First-principles data

DFT (r2SCAN) gives WCrB2 in I41md, No. 109 a magnetic moment per atom of 0.00 μ_B/atom.
r2SCAN+rVV10 predicts that K4ScNp3Se8 in R-3m, No. 166 has a fully spin-polarised energy range at the top of the valence band of 1.58 eV and a CBM offset between the two spin channels of 0.31 eV.
DFT (r2SCAN) gives Sc5PdAg4 in P4/mmm an ωp of 4.84 eV, a √⟨v_F²⟩ of 5.16 ×10⁵ m/s, a ρλ of 11.3 ×10⁻¹⁶ Ω m², a minimum plasma frequency of 4.20 eV, a plasma frequency along the direction where it is highest of 5.13 eV and a resistivity–mean free path product along the best axis of 10.1 ×10⁻¹⁶ Ω m².
r2SCAN+rVV10 shifted to the HSE06 gap predicts that RbTlGa2Br8 in R-3, No. 148 has an energy at which direct absorption first reaches 1 per micrometre of 4.59 eV, a computed blueshift of the absorption onset from the bandgap of 0.23 eV, an energy at which direct absorption first reaches 10 per micrometre of 4.98 eV, a 589 nm absorption coefficient due to k-conserving transitions of 0.00 per μm and an ideal solar cell efficiency for a 0.5 μm thick absorber with direct absorption only of 0.0 %.
r2SCAN+rVV10 predicts that Na3AgU2Te6 in C2/m has an unsigned on-site spin magnetic moment (U, w/ SOC) of 2.08 Bohr magnetons.
DFT (r2SCAN) predicts that PdZn2In in P63/mmc, No. 194 has a shear elastic modulus of 22.8 GPa, a tensile modulus of 63.7 GPa, a Poisson's coefficient ν of 0.40, a mass density of 8.47 g cm⁻³, a K of 101 GPa and a universal elastic anisotropy (AU) of 2.5.
DFT (r2SCAN) predicts that CaPdSn3 in I4mm, No. 107 has an average volume per atom of 25.5 A^3/atom.
DFT (r2SCAN) gives SrCa2Mg in P4/mmm, No. 123 an ωp of 4.24 eV, a √⟨v_F²⟩ of 5.05 ×10⁵ m/s, a ρλ of 15.1 ×10⁻¹⁶ Ω m², a minimum plasma frequency of 4.17 eV, a plasma frequency along the direction where it is highest of 4.40 eV and a resistivity–mean free path product along the best axis of 13.6 ×10⁻¹⁶ Ω m².
DFT (r2SCAN) predicts that Ca9O2F14 in P-3 has a mean Ca Bader volume of 11.9 Å3, a mean O Bader volume of 16.9 Å3 and a mean F Bader volume of 15.8 Å3.
DFT (r2SCAN) gives ScGa in P4/mmm, No. 123 an average volume per atom of 18.6 A^3/atom. Experiment gives ScGa (Cmcm) a volume of 19.98 Å³/atom (diffraction).
DFT (r2SCAN) gives Ca5Sn2P6 in Pbam an elastic modulus c11 of 101 GPa, an elastic modulus c12 of 21.6 GPa, an elastic modulus c13 of 19.6 GPa, an elastic modulus c22 of 114 GPa, an elastic modulus c23 of 28.9 GPa and an elastic modulus c33 of 120 GPa.
r2SCAN+rVV10 predicts that Ta4CTe8 in Pbam, No. 55 has a Ta 5d projected DOS at the Fermi level (states/eV per Ta atom) of 0.52, a C 2p projected DOS at the Fermi level (states/eV per C atom) of 0.066, a Te 5s projected DOS at the Fermi level (states/eV per Te atom) of 0.007 and a Te 5p projected DOS at the Fermi level (states/eV per Te atom) of 0.25.
r2SCAN+U gives Ca(VO)2(PO4)2 in Fdd2 a mean Ca Bader volume of 12.2 Å3, a mean V Bader volume of 7.2 Å3, a mean P Bader volume of 2.7 Å3 and a mean O Bader volume of 13.4 Å3.
r2SCAN+rVV10 gives BaLa3S4 in P63/mmc, No. 194 (remark: metallic, and in good metals electrons carry most of the heat) a K/μ of 1.94, a longitudinal sound velocity of 4.87 km/s, a speed of sound (transverse waves) of 2.69 km/s, a mean sound velocity vm of 3.00 km/s, a T_Debye of 299 K and a glass limit of κ_lat of 0.64 W/(m·K).
DFT (r2SCAN) predicts that BaCu2Sb2 in I4/mmm, No. 139 has a DOS at EF of 0.23 per eV per atom.
DFT (r2SCAN) predicts that LaNi4Al in Cmmm, No. 65 has an Al 3p orbital occupancy per atom of 2.4 and a centroid of the occupied Al 3p PDOS (EF = 0) of -3.35 eV.
DFT (r2SCAN) gives Zr8C4O in P-4m2, No. 115 a product of resistivity and electron mean free path along the least favourable axis of 22.7 ×10⁻¹⁶ Ω m².
DFT (r2SCAN) predicts that Sc2(SeO3)2(SeO4) in P21/c has a mean Sc Bader volume of 8.4 Å3, a mean Se Bader volume of 14.7 Å3 and a mean O Bader volume of 15.8 Å3.
DFT (r2SCAN) gives L10 CuAu a shear elastic modulus of 28.3 GPa, a tensile modulus of 80.1 GPa, a Poisson's coefficient ν of 0.42, a mass density of 14.9 g cm⁻³, a K of 158 GPa and a universal elastic anisotropy (AU) of 5.5. Experimentally, CuAu (tetra-auricupride, P4/mmm) has a density of 15.03 g/cm³. Experimentally, CuAu (alloy, Fm-3m) has a bulk modulus of 163 GPa ((C11+2C12)/3 from measured elastic constants). Experimentally, CuAu (fcc, Fm-3m) has a Young's modulus of 102.97 GPa (polycrystal).
DFT (r2SCAN) gives Y2MgRu in P4/mmm a reflectivity at 450 nm of 52 %, a reflectivity at 550 nm of 57 %, a reflectivity at 633 nm of 53 % and a reflectivity at 650 nm of 52 %.
DFT (r2SCAN) gives LaIn in Cmcm, No. 63 a bare intraband plasma frequency ħω_p of 2.41 eV, a minimum principal-axis bare plasma energy ħω_p,min of 2.17 eV, a lowest plasmon energy of 11.46 eV, a −ε′/ε″ (633 nm) of 0.12, a fraction of incident sunlight absorbed by an opaque specimen of 40 % and a fraction of daylight transmitted by a 10-nm-thick film of 21 %.
DFT (r2SCAN) gives V2FePd in P4/mmm, No. 123 a V 3d projected DOS at the Fermi level (states/eV per V atom) of 1.02, a Fe 3d projected DOS at the Fermi level (states/eV per Fe atom) of 0.52 and a Pd 4d projected DOS at the Fermi level (states/eV per Pd atom) of 0.15.
DFT (r2SCAN) predicts that TaZnGaAl in I-4m2, No. 119 has an elastic modulus c11 of 231 GPa, an elastic modulus c12 of 132 GPa, an elastic modulus c13 of 69.9 GPa, an elastic modulus c33 of 245 GPa, an elastic modulus c44 of 98.1 GPa and an elastic modulus c66 of 152 GPa.
DFT (r2SCAN) predicts that SrIrPdGa2 in P4/nmm, No. 129 has a DOS at EF of 0.41 per eV per atom.